Simulation summary

We ran WC on cubic MnIrPtAl (F-43m) and found that its volume is 14.0 Å³/atom.
When rhombohedral CaPdAlGe (R3m) is calculated with r2SCAN+D3(BJ)-ATM, the volume is 20.5 Å³/atom.
We ran vdW-DF3-opt1 on rhombohedral Cd3Hg2SSe4 (R3m) and found that its volume is 28.2 Å³/atom.
We ran PBE0 on K2BiIO6 (Fm-3m) and found that its volume is 14.6 Å³/atom.
When Al3GaP2Bi2 (C2) is calculated with PBEsol+D3(BJ), the volume is 24.7 Å³/atom.
When orthorhombic Rb4Au4Se3S (Imm2) is calculated with DFT-PBEsol, the volume is 31.3 Å³/atom.
When monoclinic NiAg4Sn (C2/m) is calculated with DFT-PBEsol, the volume is 16.5 Å³/atom.
When rock-salt CuO is calculated with vdW-DF3-opt1, the volume is 9.2 Å³/atom. As measured, CuO (C2/c) has a volume of 10.13 Å³/atom (diffraction).
When cubic ScRhNiHg (F-43m) is calculated with vdW-DF-cx, the volume is 15.7 Å³/atom.
When cubic MgZr2In (Fm-3m) is calculated with DFT (LDA), the volume is 20.6 Å³/atom.
When KLi2SbS4 (I-42m) is calculated with DFT-PBEsol, the volume is 23.3 Å³/atom.
When tetragonal LaPtGa3 (I4mm) is calculated with rev-vdW-DF2, the volume is 20.4 Å³/atom.
We ran GFN1-xTB (tight binding) on Sn4SiGe3 (Cm) (+0.5% uniaxial strain along [001]) and found that its volume is 28.1 Å³/atom.
When ZrTa2C2 (Immm) is calculated with SCAN+rVV10, the volume is 13.8 Å³/atom.
When trigonal Al2PSb (P3m1) is calculated with DFT-HSE06, the volume is 24.6 Å³/atom.
When tetragonal Ti3Fe2Ga (P4/mmm) is calculated with DFT (LDA), the volume is 13.0 Å³/atom.
We ran optB88-vdW on cubic antiperovskite Mg3NSb (at 4 GPa) and found that its volume is 16.2 Å³/atom.
When rhombohedral CsLuSSe (R3m) is calculated with BLYP, the volume is 31.8 Å³/atom.
When fcc V is calculated with DFT-r2SCAN, the volume is 13.8 Å³/atom. Experiment gives V (Im-3m) a volume of 13.86 Å³/atom (diffraction).
We ran DFT-PBEsol on zinc-blende CaO and found that its volume is 17.5 Å³/atom. As measured, CaO (Fm-3m) has a volume of 13.92 Å³/atom (300 K, diffraction).
We ran DFT-HSE06 on Lu4C2SSe (P-6m2) and found that its volume is 18.3 Å³/atom.
When TiNb2MoN4 (Pmm2) is calculated with HISS, the volume is 9.9 Å³/atom.
We ran HISS on rhombohedral MgHg4S4Se (R3m) (+0.8% biaxial strain in the (0001) plane) and found that its volume is 25.7 Å³/atom.
When rhombohedral SrAlInSnO6 (R3) is calculated with DFT-PBEsol, the volume is 14.4 Å³/atom.